Ca2Hg3Sn in R-3m, on the lattice of Ca2Hg3Ge / PBE / mean nearest-neighbor separation 3.137 angstrom / mean distance d_avg of the 6 nearest atoms from the Sn site 3.044 angstrom
Ge5SiP6 in Cm, +1.2% uniaxial strain along [100] / PBE+D3(BJ) / distance from Ge to its farthest first-shell neighbor 2.483 angstrom / average lateral strain -0.118 %
WSeTe, two-dimensional structure / MS2 (remark: doubtful) / ionisation energy 4.75 eV
HfZr2SiO8 in Pm / rSCAN / me* 0.72 m_e
SiSbAsO₇ in P6₃, no. 173, at p = 20 GPa / PBE / mean atomic volume 11.5 Å^3/atom
MgCu₂SiSe₄ in Pmn2₁, no. 31, uniaxial strain ε = -4.5% along [100] / r²SCAN / a-axis length 7.591 angstrom / length of lattice vector b 6.920 angstrom / unit cell dimension c 6.572 angstrom / volumetric mass density 4.765 g/cm^3 / mean nearest-neighbor separation 2.348 angstrom / shortest Mg–X distance (X in the first shell) 2.544 angstrom [lab value: MgCu2SiSe4 (Pmn21): a = 7.953, b = 6.797, c = 6.507 Å (single crystal, 293 K, single-crystal X-ray diffraction, on the paper's own axes); unstrained MgCu2SiSe4 (orthorhombic, Pmn21): density 4.676 g/cm³ (single crystal, calculated from X-ray cell)]
pyrochlore Y₂Hf₂O₇, uniaxial strain ε = +1% along [001] / SevenNet-0 (machine-learned potential) / mean atomic volume 13.3 Å^3/atom
TiVCo₂Si₂ in Pmn2₁, no. 31, +1.5% biaxial strain parallel to (001), zero out-of-plane strain / PBE / calculated bandgap 0.00 eV